Ga$_3$AlBP$_5$ (R3m) (uniaxial strain ε = -0.75% along [11-20]) was studied in HSE, where its cell volume per atom equals 18.6 Å³ per atom.

Within HSE, BaSrMnWO6 (F-43m, #216) is found to have a cell volume per atom of 13.4 Å³ per atom.

Within r²SCAN, MgNi$_2$Ga (P4/mmm) is found to have a cell volume per atom of 12.6 Å³ per atom.

Within r²SCAN, Hg$_4$ZnS$_5$ (I-4m2) is found to have a cell volume per atom of 24.6 Å³ per atom.

Within GGA-PBEsol, PbGe$_4$S$_2$Se$_3$ (R3m) is found to have a cell volume per atom of 22.0 Å³ per atom.

Sc$_3$Ni$_2$Zn (P4/mmm) was studied in r²SCAN, where its cell volume per atom equals 16.5 Å³ per atom.

Within PET-MAD-S 1.6 (machine-learned potential), V$_3$AlC$_2$ (P6$_3$/mmc) is found to have a cell volume per atom of 10.9 Å³ per atom.

Within optB86b-vdW, NbAs2 (C2/m) is found to have a cell volume per atom of 18.2 Å³ per atom. When it is measured, the volume is 18.01 Å³/atom (295 K, diffraction).

Within PET-OMat-S (machine-learned potential), RuCo$_2$Ag (P3m1) (9 GPa) is found to have a cell volume per atom of 12.8 Å³ per atom.

Within SCAN+rVV10, PoAlGaTe$_4$ (I-4) is found to have a cell volume per atom of 32.1 Å³ per atom.

Within GGA-PBEsol, Cs2SrCaAs2 (P-4m2) is found to have a cell volume per atom of 37.7 Å³ per atom.

Within HSE, Ir$_{10}$CoNi (I4/mmm) (remark: doubtful) is found to have a cell volume per atom of 13.7 Å³ per atom.

Hf$_5$BN$_4$ (I4/m) was studied in r2SCAN+rVV10+SOC, where its cell volume per atom equals 11.9 Å³ per atom.

Rb2AuBr3Cl (Amm2) was studied in LDA, where its cell volume per atom equals 32.2 Å³ per atom.

Within AM05, MgTiPdIn (P4mm) is found to have a cell volume per atom of 17.8 Å³ per atom.

Within HISS, InGa2BSb4 (R3m) is found to have a cell volume per atom of 27.0 Å³ per atom.